Calculated properties

In3GaSe2S2 in R3m by rVV10 -> cell volume per atom 27.6 Å³ per atom
Ga2Al2N3P in Cmm2 by PET-OMAD-S (machine-learned potential) (remark: without LO-TO splitting) -> highest phonon wavenumber at q = 0 (without LO–TO splitting) 612 cm⁻¹
Cu3Ni2 in C2/m, lattice fixed to that of Mo3Ni2 by TM -> density of states within about 0.2 eV of the Fermi energy 1.053 states/eV per atom
LaIrZn in P-6m2 by rev-vdW-DF2 -> density of states within about 0.2 eV of the Fermi energy 0.493 states/eV per atom, Fermi-surface average of vF 4.168 10⁵ m/s
CaZr2Pt2 in I4/mmm by rVV10 -> cell volume per atom 23.9 Å³ per atom
ordered In2Sn0.5Ge0.5S in I-4 by HSE06 hybrid DFT -> electron effective mass 0.04 m0
CsK2I3 in P-3m1 by PET-OMat-S (machine-learned potential) (remark: without LO-TO splitting) -> highest phonon wavenumber at q = 0 (without LO–TO splitting) 113 cm⁻¹
4H hexagonal Ag, biaxial ε∥ = -1%, (0001) plane by DFT-LDA -> cell volume per atom 15.9 Å³ per atom; vs experiment: unstrained Ag (P63/mmc): volume 18.04 Å³/atom (diffraction)